{"compound": "face-centered cubic Pb", "system": "at 4 GPa", "method": "DFT (PBEsol)", "elastic constant C44 [GPa]": 26.57, "ν_VRH": 0.390, "aggregate compressional wave velocity V_P [km/s]": 2.652, "S-wave velocity of the polycrystalline material [km/s]": 1.127, "elastic Debye temperature θ_D [K]": 124.9, "experimental value": "Pb (Fm-3m) at ambient pressure: C44 = 14.41 GPa (single crystal, 293 K, isothermal), longitudinal speed of sound = 1960 m/s, or 1.96 km/s (bulk material), transverse speed of sound = 690 m/s (polycrystal, 293 K, isotropic, unbounded solid); Pb (fcc, Fm-3m) at ambient pressure: Poisson's ratio = 0.44, Debye temperature = 105 K"}
{"compound": "MgNaSb", "space_group": "P4/nmm", "method": "PET-OMAD-S (machine-learned potential)", "elastic constant C44 [GPa]": 12.35, "ν_VRH": 0.262, "aggregate compressional wave velocity V_P [km/s]": 3.697, "S-wave velocity of the polycrystalline material [km/s]": 2.101, "elastic Debye temperature θ_D [K]": 231.9}
{"compound": "rock-salt AgCl", "space_group": "Fm-3m", "system": "at 6 GPa", "method": "DFT (PBEsol)", "elastic constant C44 [GPa]": 0.46, "ν_VRH": 0.459, "experimental value": "AgCl (Fm-3m) at ambient pressure: C44 = 6.24 GPa (single crystal); AgCl (cerargyrite, Fm-3m) at ambient pressure: Poisson's ratio = 0.41"}
{"compound": "fcc Pd", "method": "r2SCAN meta-GGA", "elastic constant C44 [GPa]": 62.35, "orientationally averaged unscreened plasma frequency [eV]": 7.289, "directionally averaged resistivity–mean free path product [10⁻¹⁶ Ω m²]": 4.479, "ν_VRH": 0.399, "aggregate compressional wave velocity V_P [km/s]": 4.484, "S-wave velocity of the polycrystalline material [km/s]": 1.836, "experimental value": "C44 = 72 GPa (cubic, single crystal, 298 K, adiabatic), plasma energy = 6.5 eV (crystalline, Drude fit), Poisson's ratio = 0.39 (fcc, 298 K, annealed), longitudinal speed of sound = 4.57 km/s (ultrasonic), transverse speed of sound = 1932 m/s (polycrystal, 293 K)"}
{"compound": "YGa2", "space_group": "P6/mmm", "method": "PET-OMAD-S (machine-learned potential)", "elastic constant C44 [GPa]": 52.54, "ν_VRH": 0.203, "aggregate compressional wave velocity V_P [km/s]": 4.813, "S-wave velocity of the polycrystalline material [km/s]": 2.938, "elastic Debye temperature θ_D [K]": 354.8}
{"compound": "body-centered cubic Mo", "method": "DFT (PBEsol)", "elastic constant C44 [GPa]": 110.0, "ν_VRH": 0.301, "aggregate compressional wave velocity V_P [km/s]": 6.601, "S-wave velocity of the polycrystalline material [km/s]": 3.524, "elastic Debye temperature θ_D [K]": 471.5, "experimental value": "C44 = 110 GPa (bcc, single crystal, 298 K), Poisson's ratio = 0.31 (bcc, 298 K), longitudinal speed of sound = 6.47 km/s (bcc, polycrystal), transverse speed of sound = 3350 m/s (298 K), Debye temperature = 450 K (bcc)"}
{"compound": "Co2RuTa", "space_group": "P4/mmm", "method": "PET-OMAD-S (machine-learned potential)", "elastic constant C44 [GPa]": 177.2, "ν_VRH": 0.276, "aggregate compressional wave velocity V_P [km/s]": 5.698, "S-wave velocity of the polycrystalline material [km/s]": 3.169, "elastic Debye temperature θ_D [K]": 452.5}
{"compound": "MoSi2-type Al2Os", "method": "PET-OMAD-S (machine-learned potential)", "elastic constant C44 [GPa]": 167.1, "ν_VRH": 0.237, "aggregate compressional wave velocity V_P [km/s]": 5.926, "S-wave velocity of the polycrystalline material [km/s]": 3.481, "elastic Debye temperature θ_D [K]": 479.1}
{"compound": "ZnSiN2", "space_group": "P3m1", "method": "PET-OMat-S (machine-learned potential)", "elastic constant C44 [GPa]": 72.77, "ν_VRH": 0.265, "aggregate compressional wave velocity V_P [km/s]": 7.754, "S-wave velocity of the polycrystalline material [km/s]": 4.383, "elastic Debye temperature θ_D [K]": 657.2}
{"compound": "rock-salt NaI", "system": "at 1.5 GPa", "method": "DFT (PBEsol)", "elastic constant C44 [GPa]": 7.28, "ν_VRH": 0.298, "aggregate compressional wave velocity V_P [km/s]": 3.119, "S-wave velocity of the polycrystalline material [km/s]": 1.673, "elastic Debye temperature θ_D [K]": 178.2, "experimental value": "NaI (Fm-3m) at ambient pressure: C44 = 7.33 GPa (300 K), longitudinal speed of sound = 2.72 km/s (298 K); NaI (NaCl structure, Fm-3m) at ambient pressure: transverse speed of sound = 1.518 km/s (polycrystal, derived from elastic constants and density, VRH average); NaI (rock salt, Fm-3m) at ambient pressure: Poisson's ratio = 0.271 (single crystal, 295 K, Hill average of single-crystal constants, ultrasonic pulse); NaI (rocksalt, Fm-3m) at ambient pressure: Debye temperature = 164 K (calorimetric, low-temperature limit)"}
{"compound": "MoTaN", "space_group": "P4/nmm", "method": "PET-OMAD-S (machine-learned potential)", "elastic constant C44 [GPa]": 143.1, "ν_VRH": 0.278, "aggregate compressional wave velocity V_P [km/s]": 6.261, "S-wave velocity of the polycrystalline material [km/s]": 3.472, "elastic Debye temperature θ_D [K]": 501.2}
{"compound": "B2 RuTi", "space_group": "Pm-3m", "method": "r2SCAN meta-GGA", "elastic constant C44 [GPa]": 92.99, "orientationally averaged unscreened plasma frequency [eV]": 4.695, "directionally averaged resistivity–mean free path product [10⁻¹⁶ Ω m²]": 16.66, "ν_VRH": 0.280, "aggregate compressional wave velocity V_P [km/s]": 6.725, "S-wave velocity of the polycrystalline material [km/s]": 3.720}
{"compound": "AlBNAs", "space_group": "R3m", "method": "PET-OMat-S (machine-learned potential)", "elastic constant C44 [GPa]": 67.62, "ν_VRH": 0.223, "aggregate compressional wave velocity V_P [km/s]": 8.085, "S-wave velocity of the polycrystalline material [km/s]": 4.829, "elastic Debye temperature θ_D [K]": 682.3}
{"compound": "Al3W2", "space_group": "I4/mmm", "method": "PET-OMat-S (machine-learned potential)", "elastic constant C44 [GPa]": 89.50, "ν_VRH": 0.326}
{"compound": "ZrTiHf2N4", "space_group": "I-4m2", "method": "PET-MAD-S 1.6 (machine-learned potential)", "elastic constant C44 [GPa]": 96.17, "ν_VRH": 0.251, "aggregate compressional wave velocity V_P [km/s]": 6.325, "S-wave velocity of the polycrystalline material [km/s]": 3.646, "elastic Debye temperature θ_D [K]": 536.7}
{"compound": "TiAlCu2", "space_group": "P4mm", "method": "EAM (force field)", "elastic constant C44 [GPa]": 57.22, "ν_VRH": 0.366, "aggregate compressional wave velocity V_P [km/s]": 4.584, "S-wave velocity of the polycrystalline material [km/s]": 2.110, "elastic Debye temperature θ_D [K]": 288.9}
{"compound": "TaHf2C2N", "space_group": "P-3m1", "method": "PET-OMAD-S (machine-learned potential)", "elastic constant C44 [GPa]": 208.7, "ν_VRH": 0.232, "aggregate compressional wave velocity V_P [km/s]": 5.956, "S-wave velocity of the polycrystalline material [km/s]": 3.521, "elastic Debye temperature θ_D [K]": 514.5}
{"compound": "B2NAs", "space_group": "P-4m2", "system": "-1% biaxial strain in the (001) plane", "method": "DFT (PBEsol)", "elastic constant C44 [GPa]": 205.6, "E_strain [meV per atom]": 2.738, "mean in-plane stress σ_∥ (positive = tensile) [GPa]": -4.579, "ν_VRH": 0.179, "aggregate compressional wave velocity V_P [km/s]": 9.639, "S-wave velocity of the polycrystalline material [km/s]": 6.028}
{"compound": "half-Heusler TaFeSb", "space_group": "F-43m", "method": "DFT-LDA", "elastic constant C44 [GPa]": 85.79, "ν_VRH": 0.288, "aggregate compressional wave velocity V_P [km/s]": 5.315, "S-wave velocity of the polycrystalline material [km/s]": 2.902, "elastic Debye temperature θ_D [K]": 378.2}
{"compound": "tetragonal LaVO4", "space_group": "I41/amd", "method": "DFT (PBEsol)", "elastic constant C44 [GPa]": 34.36, "highest zone-center phonon frequency of the computed cell [cm^-1]": 869.3, "ν_VRH": 0.364, "aggregate compressional wave velocity V_P [km/s]": 5.882, "S-wave velocity of the polycrystalline material [km/s]": 2.721, "elastic Debye temperature θ_D [K]": 370.6}
{"compound": "GaAg2Sc", "space_group": "Fm-3m", "method": "DFT (PBEsol)", "elastic constant C44 [GPa]": 54.63, "ν_VRH": 0.405}
{"compound": "MgZnO2", "space_group": "P3m1", "method": "PET-OMAD-S (machine-learned potential)", "elastic constant C44 [GPa]": 40.05, "ν_VRH": 0.357, "aggregate compressional wave velocity V_P [km/s]": 6.549, "S-wave velocity of the polycrystalline material [km/s]": 3.089, "elastic Debye temperature θ_D [K]": 453.8}
{"compound": "NaH", "space_group": "Fm-3m", "method": "DFT (PBE)", "elastic constant C44 [GPa]": 22.37, "ν_VRH": 0.175, "aggregate compressional wave velocity V_P [km/s]": 5.894, "S-wave velocity of the polycrystalline material [km/s]": 3.700, "elastic Debye temperature θ_D [K]": 501.4}
{"compound": "antifluorite Li2Se", "space_group": "Fm-3m", "system": "at 6 GPa", "method": "DFT (PBEsol)", "elastic constant C44 [GPa]": 35.81, "ν_VRH": 0.267, "aggregate compressional wave velocity V_P [km/s]": 5.458, "S-wave velocity of the polycrystalline material [km/s]": 3.078, "elastic Debye temperature θ_D [K]": 410.6}